Compound	Space group	Case	expt.	Theory	Remark	Result
HfZrPtSe6	P3m1	-1% biaxial strain in the (0001) plane	-	rev-vdW-DF2	-	energy relative to the unstrained structure 2.309 meV atom⁻¹; average in-plane stress (σ_xx + σ_yy)/2 (tensile > 0) -1.506 GPa
VRuCoSi3	R3m	+2% biaxial strain in the (0001) plane, other dimensions held	-	PBEsol	-	computed VBM–CBM gap 0.00 eV
BS	Fmm2	-	BS (rhombohedral layered r-BS, R-3m): highest zone-centre phonon = 1041 cm⁻¹ (powder, Raman scattering)	SevenNet-l3i5+D3(BJ) (machine-learned potential)	without LO-TO splitting	highest optical phonon frequency at Γ 1030 cm^-1
bcc vanadium metal	-	-	volume = 13.85 Å³/atom (diffraction)	HISS	-	mean atomic volume 12.9 Å³ per atom
FeB2	P6/mmm	on the lattice of MoB2	-	optB88-vdW	-	magnetic moment 1.01 μB/atom
ZrVO4	Pc	-	-	optB88-vdW+U	-	computed VBM–CBM gap 1.51 eV
Mg2Hg3Se3Te2	R3m	+3% biaxial strain in the (0001) plane	-	HSE06	-	energy relative to the unstrained structure 13.29 meV atom⁻¹; average in-plane stress (σ_xx + σ_yy)/2 (tensile > 0) 2.241 GPa
gallium monosulfide	R-3m	-2% uniaxial strain along [11-20]	-	LDA	-	energy relative to the unstrained structure 2.894 meV atom⁻¹; uniaxial stress (+ tensile, − compressive) -2.299 GPa
silver aluminum disulfide	P6_3/mmc	-	-	r2SCAN+D3(BJ)-ATM	-	ε_s 9.4
Co3CuAl2	P4mm	+1.5% biaxial strain in the (001) plane	-	HSE06	-	mean atomic volume 12.8 Å³ per atom
Pb2CaS3	P-3m1	-	-	PET-OMat-S (machine-learned potential)	without LO-TO splitting	highest optical phonon frequency at Γ 255 cm^-1
PbSi4GeC4	Cm	-	-	HSE06	-	mean atomic volume 13.3 Å³ per atom
Pd8Te	I4/mmm	+1% uniaxial strain along [001]	-	r²SCAN	without LO-TO splitting	highest optical phonon frequency at Γ 184 cm^-1
Al6NP5	Pmm2	-	-	r2SCAN+D3(BJ)-ATM	-	m_h* (harmonic average over directions) 0.422 m₀
BeHg2Zn2Te5	R3m	-	-	PBEsol	-	mean atomic volume 29.3 Å³ per atom
Sr2Pd2SbAs	C2/m	-	-	optB88-vdW	doubtful	density of electronic states g(E) within roughly 0.4 eV on either side of the Fermi level 0.689 states/eV per atom
Ti3S4Se2	P3m1	-	-	rev-vdW-DF2	doubtful: it includes the strain energy of another functional's geometry	formation energy from the elements -1.37 eV per atom
ZrTi3F8	R3m	-	-	rVV10	-	mean atomic volume 12.4 Å³ per atom
Ca3Cd2	P-3m1	on the lattice of Ca3Ag2	-	LDA	-	density of electronic states g(E) within roughly 0.2 eV on either side of the Fermi level 0.666 states/eV per atom
B20 cobalt monosilicide	-	-2.4% uniaxial strain along [110]	-	PBEsol	-	energy relative to the unstrained structure 6.613 meV atom⁻¹; uniaxial stress (+ tensile, − compressive) -8.477 GPa
LaIr3Cu2	P6/mmm	-	-	MACE-MPA-0 (machine-learned potential)	-	formation energy from the elements -0.33 eV per atom
Ca2HgF6	Immm	+2.4% biaxial strain in the (001) plane	-	PET-MAD-S 1.6 (machine-learned potential)	-	energy relative to the unstrained structure 6.111 meV atom⁻¹; average in-plane stress (σ_xx + σ_yy)/2 (tensile > 0) 2.942 GPa
manganese monoxide	Cmc2_1	-	MnO (Fm-3m): ordered moment = 5 μB (for Mn, neutron diffraction)	HSE06	-	largest on-site spin moment 4.218 μ_B
Ba2Zn3	R-3m	-	-	MACE-MPA-0 (machine-learned potential)	-	formation energy from the elements -0.13 eV per atom
Cu3Au-type MnPt3	-	+1.6% biaxial strain in the (110) plane	unstrained MnPt3 (Pm-3m): saturation moment per atom = 1.01 μB	HSE06	-	magnetic moment 1.28 μB/atom
Si2CN4	Aea2	+2.4% uniaxial strain along [100]	-	HSE06	-	lowest optical-branch frequency at the BZ center (negative for an imaginary mode) 108.2 cm^-1
Rb2Se	Fdd2	on the lattice of Cs2Se	-	PBEsol	without LO-TO splitting	highest optical phonon frequency at Γ 98 cm^-1
YNi2Si2	I4/mmm	+2% biaxial strain in the (110) plane	-	HSE06	-	computed VBM–CBM gap 0.00 eV
La2TaNb3Ru6	I4mm	-	-	HSE03	doubtful: the cell and its end members may not have kept one structure	ΔH_mix relative to LaNb2Ru3 (P4/mmm) and LaTa2Ru3 (P4/mmm) -2.350 meV atom⁻¹
NaLaVO4	P4/nmm	-2.25% uniaxial strain along [001], other dimensions held	-	optB88-vdW	not the ground state	magnetic moment 0.12 μB/atom
IrCo2Al3	P4/mmm	-	-	r²SCAN	-	density of electronic states g(E) within roughly 0.4 eV on either side of the Fermi level 0.290 states/eV per atom; spin polarization near the Fermi level 39.98 %; largest on-site spin moment 0.477 μ_B
Cd2AlBiO6	R3	-	-	MACE-MPA-0 (machine-learned potential)	without LO-TO splitting	highest optical phonon frequency at Γ 589 cm^-1